First-principles data

Mg3Pb4S7 (R-3m) was studied in PET-MAD-S 1.6 (machine-learned potential), where its cell volume per atom equals 22.7 Å³/atom. Ti2CoNi2Si4 (P-3m1) was studied in HSE06, where its enthalpy of formation equals -0.50 eV per atom. Within HSE06+D3, 3R-tungsten(IV) sulfide (+3% shear strain between [1-100] and [11-20]) (remark: doubtful) is found to have an electron effective mass of 0.54 m_0. C2CdN2Se2 (P21/c) was studied in HSE06+D3(BJ), where its directionally averaged hole effective mass (harmonic mean) equals 1.172 m_0. Within PET-OMat-S (machine-learned potential), tetragonal Hf5RhRu4 (P4/mmm) (+1% biaxial strain in the (001) plane) is found to have a cell volume per atom of 17.3 Å³/atom. Within HSE06, orthorhombic ordered Au2Sn0.5Ge0.5Sb (Imma) (Imma order with 62% unlike pairs) is found to have a calculated electronic band gap of 0.00 eV. Pt2S3 (R-3m) (at 1.5 GPa) was studied in r²SCAN+D3(BJ), where its calculated electronic band gap equals 0.00 eV. tetragonal B2AsP (P-4m2) was studied in HSE06, where its elastic Debye temperature θD equals 854.1 K. trigonal ordered SnReSe2.5Te1.5 (P3m1) was studied in r²SCAN+rVV10 (remark: doubtful: the average over energy may be far from the value at the Fermi level itself, and can even change the other way), where its average DOS within approximately ±0.4 eV of the Fermi level equals 0.514 states/eV per atom. orthorhombic HfRhP (Pnma) (+3% biaxial strain in the (001) plane, other dimensions held) was studied in HSE03, where its strain energy per atom equals 38.48 meV per atom and its average in-plane normal stress (+ tensile, − compressive) equals 12.78 GPa. Within PET-MAD-S 1.6 (machine-learned potential), orthorhombic LuZr4In (Cmmm) is found to have a lowest zone-center optical phonon frequency (negative if imaginary) of 79.13 cm^-1. Within PBEsol, tetragonal dinickel phosphide (Ni2P) (I4/mcm) (on the lattice of Ni2B) is found to have a calculated electronic band gap of 0.00 eV. In experiments on unstrained Ni2P (P-62m), the band gap is 0 eV (metallic, no gap). Within LDA, CuAu-I-type PtMn (remark: doubtful: the run may have ended in a false, metastable or unconverged electronic or spin state) is found to have an average DOS within approximately ±0.4 eV of the Fermi level of 0.770 states/eV per atom and a largest local magnetic moment (spin contribution) of 3.214 Bohr magnetons. In experiments on it, the ordered moment is 4.3 μB (tetragonal, for Mn, 290 K). Within PBEsol, tetragonal UPdAs2 (P4/nmm) is found to have a D_calc of 11.32 g/cm^3, a mean NN distance of 2.742 Å, a unit-cell edge length a of 3.941 Å, a c of 9.336 Å and a mean bond length between the Pd site and its 4 nearest neighbours of 2.655 Å. Within r²SCAN, Ta2GaC MAX phase (P63/mmc) (at 16 GPa) is found to have an average DOS within approximately ±0.2 eV of the Fermi level of 0.314 states/eV per atom. rhombohedral Co4NiCu3 (R-3m) (+1% biaxial strain in the (10-10) plane) was studied in PET-OMat-S (machine-learned potential), where its strain energy per atom equals 2.019 meV per atom and its average in-plane normal stress (+ tensile, − compressive) equals 2.845 GPa. Within HSE06, Nb3MoRu2 (P4/mmm) (+2% biaxial strain in the (001) plane) (remark: doubtful) is found to have an average DOS within approximately ±0.2 eV of the Fermi level of 0.536 states/eV per atom. monoclinic ordered Mg0.75Zn0.25Ge2O5 (Pm) was studied in HSE06, where its calculated minimum direct energy gap equals 4.483 eV and its median photon energy hν for optical transitions equals 12.40 eV. tetragonal ScTa2Ga4 (I4/mmm) (-0.75% biaxial strain in the (001) plane) was studied in HSE06, where its calculated electronic band gap equals 0.00 eV. Within WC, hexagonal MnCoSi (P-62m) is found to have a net magnetization of 1.07 Bohr magnetons per atom. tetragonal Al8Sn (I4/mmm) was studied in PBEsol, where its lowest zone-center optical phonon frequency (negative if imaginary) equals 74.04 cm^-1. orthorhombic lead disulfide (PbS2) (Pnma) was studied in r²SCAN, where its cell volume per atom equals 27.3 Å³/atom. Within r²SCAN, Na4Y2ScInS8 (C2/m) (+2% biaxial strain in the (100) plane) is found to have a unit-cell edge length a of 13.40 Å, a length of lattice vector b of 7.933 Å, a c of 8.136 Å, a D_calc of 3.204 g/cm^3, a mean NN distance of 2.705 Å and a shortest center-to-vertex distance in the Y coordination polyhedron of 2.721 Å. monoclinic Nb2NiBi (P2_1/m) (+1% biaxial strain in the (010) plane, other dimensions held) was studied in HSE06, where its calculated electronic band gap equals 0.00 eV. Within r²SCAN+rVV10, monoclinic PbZrSn2O7 (P2_1/m) (remark: doubtful: it includes the strain energy of another functional's geometry) is found to have an enthalpy of formation of -2.33 eV per atom. C12H8N2Te4 (P-1) was studied in r²SCAN+D3(BJ), where its cell volume per atom equals 12.9 Å³/atom. monoclinic TaPtS2Se2 (P2/m) (at 4 GPa) was studied in rev-vdW-DF2, where its cell volume per atom equals 19.3 Å³/atom. Within PBEsol, LaMgHfAs3 (P21/m) is found to have an enthalpy of formation of -0.97 eV per atom. Within HSE06, anatase (titanium(IV) oxide) is found to have a cell volume per atom of 11.3 Å³/atom. Measurements on TiO2 (I41/amd) find a volume of 11.37 Å³/atom (298 K, diffraction). Within HLE17, tetragonal Sr2FeAsO6 (I4/m) (spins ferromagnetic) (remark: doubtful) is found to have a directionally averaged hole effective mass (harmonic mean) of 1.379 m_0. monoclinic Sr2MgIn3 (Cm) was studied in HSE06, where its average DOS within approximately ±0.2 eV of the Fermi level equals 0.337 states/eV per atom. Within PET-OMAD-S (machine-learned potential), trigonal Hg2Al3 (P-3m1) is found to have an enthalpy of formation of 0.14 eV per atom.